TbCu(SO4)(OH)3 (Pnma): theory against experiment

Volume. Calculations give 10.59 Å³/atom with r2SCAN+U and 10.58 Å³/atom with r2SCAN. Measurements give 10.64 Å³/atom (223 K, diffraction).